{"formula": "CdZnAg2", "sg": "I-4m2", "xc": "HSE06", "DOS within ~0.2 eV of EF [states/eV per atom]": 0.219, "Fermi velocity averaged over the Fermi surface [10⁵ m/s]": 13.36}
{"formula": "InCsBr3", "sg": "Imm2", "xc": "PBEsol", "polycrystalline shear modulus in the Voigt-Reuss-Hill approximation [GPa]": 2.91, "VRH-averaged elastic modulus E [GPa]": 7.59, "polycrystalline Poisson's ratio ν (Hill average)": 0.303, "polycrystalline longitudinal sound velocity [km/s]": 1.660, "isotropic aggregate VS [km/s]": 0.882}
{"formula": "CuSr2O3", "sg": "Immm", "case": "(010) biaxial strain, ε∥ = +2%, ε⊥ = 0", "xc": "PBEsol", "remark": "without LO-TO splitting", "highest-frequency Γ mode without LO–TO splitting [1/cm]": 521}
{"formula": "Al6NbZr", "sg": "Cmmm", "xc": "PBEsol", "DOS within ~0.2 eV of EF [states/eV per atom]": 0.272, "polycrystalline shear modulus in the Voigt-Reuss-Hill approximation [GPa]": 100.2, "VRH-averaged elastic modulus E [GPa]": 235.3, "polycrystalline Poisson's ratio ν (Hill average)": 0.174, "polycrystalline longitudinal sound velocity [km/s]": 7.621, "isotropic aggregate VS [km/s]": 4.787}
{"formula": "Sn2AuAg", "sg": "P4/mmm", "xc": "PET-OMat-S (machine-learned potential)", "remark": "without LO-TO splitting", "highest-frequency Γ mode without LO–TO splitting [1/cm]": 93}
{"formula": "TiV2Ru", "sg": "F-43m", "case": "at 6 GPa", "xc": "r2SCAN", "min. optical phonon freq. at Γ (imag. as negative) [1/cm]": 230.5}
{"formula": "Lu2AsBi", "sg": "R-3m", "xc": "HSE06", "min. optical phonon freq. at Γ (imag. as negative) [1/cm]": 83.83}
{"formula": "alpha-CdP2", "xc": "rev-vdW-DF2", "volume [Å³ per atom]": 23.9, "measured": "volume = 23.07 Å³/atom (diffraction)"}
{"formula": "Pt2TiS3Se3", "sg": "Cm", "case": "(001)-plane biaxial strain: -0.75%", "xc": "r²SCAN+D3(BJ)-ATM", "volume [Å³ per atom]": 20.7}
{"formula": "Mo3TiS2Se6", "sg": "P3m1", "xc": "r²SCAN+D3(BJ)", "DOS within ~0.4 eV of EF [states/eV per atom]": 0.129}
{"formula": "Zn4MgTe2Se3", "sg": "P1", "xc": "r2SCAN", "volume [Å³ per atom]": 25.8}
{"formula": "Cu4NiZr", "sg": "F-43m", "xc": "PET-OMat-S (machine-learned potential)", "polycrystalline shear modulus in the Voigt-Reuss-Hill approximation [GPa]": 50.75, "VRH-averaged elastic modulus E [GPa]": 135.9, "elastic stiffness coefficient c11 [GPa]": 208.3, "elastic stiffness coefficient c12 [GPa]": 106.6, "elastic stiffness coefficient c44 [GPa]": 50.66, "polycrystalline Poisson's ratio ν (Hill average)": 0.339}
{"formula": "Al2Ga3N5", "sg": "R3m", "xc": "PBEsol", "min. optical phonon freq. at Γ (imag. as negative) [1/cm]": 90.57, "orientation-averaged phonon thermal conductivity at 300 K [W/mK]": 119.7, "300 K lattice thermal conductivity (LTC) transverse to the c axis [W/mK]": 140.8, "Tr(κL)/3 at 300 K with zero isotopic mass variance [W/mK]": 131.0, "measured": "Al0.4Ga0.6N (alloy, P63mc): thermal conductivity = 25 W/(m K) (300 K, 0.7 um thick HVPE film on sapphire, 3-omega)"}
{"formula": "B3N2As", "sg": "P3m1", "case": "at 4 gigapascals", "xc": "LAK", "volume [Å³ per atom]": 8.4}
{"formula": "GaScO3", "sg": "R3c", "xc": "SOGGA", "volume [Å³ per atom]": 10.6}
{"formula": "CaIn2S3O", "sg": "Cm", "case": "on the lattice of CaBi2S3O", "xc": "DD-RSH-CAM", "computed lowest direct band-gap energy E_dir [eV]": 2.782}
{"formula": "PbK2Cl6", "sg": "P-3m1", "xc": "PBEsol", "remark": "doubtful", "hole eff. mass (directional harmonic avg.) [mₑ]": 1.586}
{"formula": "BiScCd2O6", "sg": "R3", "xc": "PBE0+SOC", "computed lowest direct band-gap energy E_dir [eV]": 3.507, "polycrystalline shear modulus in the Voigt-Reuss-Hill approximation [GPa]": 70.21, "VRH-averaged elastic modulus E [GPa]": 183.3, "elastic stiffness coefficient c11 [GPa]": 282.5, "elastic stiffness coefficient c12 [GPa]": 136.8, "elastic stiffness coefficient c13 [GPa]": 103.0}
{"formula": "SnCdPb2Te4", "sg": "P4mm", "case": "(110)-plane biaxial strain: -0.8%", "xc": "PBEsol", "remark": "without LO-TO splitting", "highest-frequency Γ mode without LO–TO splitting [1/cm]": 123}
{"formula": "Cs2PbBr4", "sg": "C2/m", "case": "-1% biaxial strain in the (010) plane", "xc": "HSE06", "computed band-gap energy [eV]": 3.65}
{"formula": "Sr2MgMoO6", "sg": "I4/m", "xc": "HSE06", "computed lowest direct band-gap energy E_dir [eV]": 3.667, "measured": "band gap = 2.7 eV (powder, diffuse reflectance)"}
{"formula": "In2Cu2NiCo3", "sg": "Fmmm", "xc": "r2SCAN", "DOS within ~0.4 eV of EF [states/eV per atom]": 0.533, "spin polarization P close to the Fermi level [%]": -32.24, "maximum zone-centre phonon frequency ω_max of the modelled cell [1/cm]": 264.1, "largest single-site spin moment (m_max) [Bohr magnetons]": 1.784}
{"formula": "B7N4P3", "sg": "I-4m2", "case": "at 4.5 gigapascals", "xc": "PBEsol", "min. optical phonon freq. at Γ (imag. as negative) [1/cm]": 187.8, "orientation-averaged phonon thermal conductivity at 300 K [W/mK]": 132.3, "300 K lattice thermal conductivity (LTC) transverse to the c axis [W/mK]": 161.0, "Tr(κL)/3 at 300 K with zero isotopic mass variance [W/mK]": 144.0}
{"formula": "HfGeAs", "sg": "P4/nmm", "xc": "HSE06", "computed band-gap energy [eV]": 0.00}
{"formula": "NiSi2", "sg": "Fm-3m", "case": "(110)-plane biaxial strain: -0.75%", "xc": "r²SCAN+rVV10", "DOS within ~0.2 eV of EF [states/eV per atom]": 0.271, "Fermi velocity averaged over the Fermi surface [10⁵ m/s]": 6.507, "orientationally averaged unscreened plasma frequency [eV]": 5.364, "⟨ρλ⟩ (orientational average) [10⁻¹⁶ Ω m²]": 13.63, "strain energy per atom [meV atom⁻¹]": 1.405, "avg. in-plane stress (+ = tension) [GPa]": -2.328, "measured": "unstrained NiSi2 (Fm-3m): plasma energy = 4.6 eV (Drude fit to optical constants)"}
{"formula": "vacancy-ordered double perovskite SnRb2Cl6", "case": "+2% strain applied along the [001] axis", "xc": "r²SCAN+D3(BJ)", "min. optical phonon freq. at Γ (imag. as negative) [1/cm]": 24.71, "⟨ε∞⟩": 2.800, "directionally averaged long-wavelength refractive index": 1.673, "measured": "unstrained SnRb2Cl6 (Fm-3m): refractive index = 1.665 (powder, at 589 nm, grain immersion in white light)"}
{"formula": "ZrTiAgIn", "sg": "P4mm", "case": "on the lattice of ZrTiCuIn", "xc": "rSCAN", "DOS within ~0.2 eV of EF [states/eV per atom]": 0.718}
{"formula": "Al2ZnO4 spinel", "sg": "Fd-3m", "case": "-2.25% strain applied along the [111] axis", "xc": "r²SCAN+D3(BJ)", "volume [Å³ per atom]": 9.2, "measured": "unstrained Al2ZnO4 (Fd-3m): volume = 9.44 Å³/atom (diffraction)"}
{"formula": "B3Al2P4As", "sg": "R3m", "xc": "r2SCAN", "volume [Å³ per atom]": 15.4}
{"formula": "BiSbSeTe2", "sg": "C2/m", "xc": "HSE06+D3(BJ)", "computed lowest direct band-gap energy E_dir [eV]": 0.234}
{"formula": "Al2Mo", "sg": "Pmmn", "xc": "PBEsol", "basal-plane resistivity due to electron-phonon scattering at 300 K [μΩ·cm]": 8.591, "phonon contribution to the c-axis resistivity at 300 K [μΩ·cm]": 79.83, "e-ph coupling constant": 0.332, "electron mean free path at 300 K [nm]": 11.19, "measured": "Al2Mo (phase not stated): resistivity = 241 μΩ cm (293 K)"}
{"formula": "Zr2HfGeO8", "sg": "Cmm2", "case": "at the lattice parameters of HfTi2GeO8", "xc": "PBEsol", "remark": "without LO-TO splitting", "highest-frequency Γ mode without LO–TO splitting [1/cm]": 909}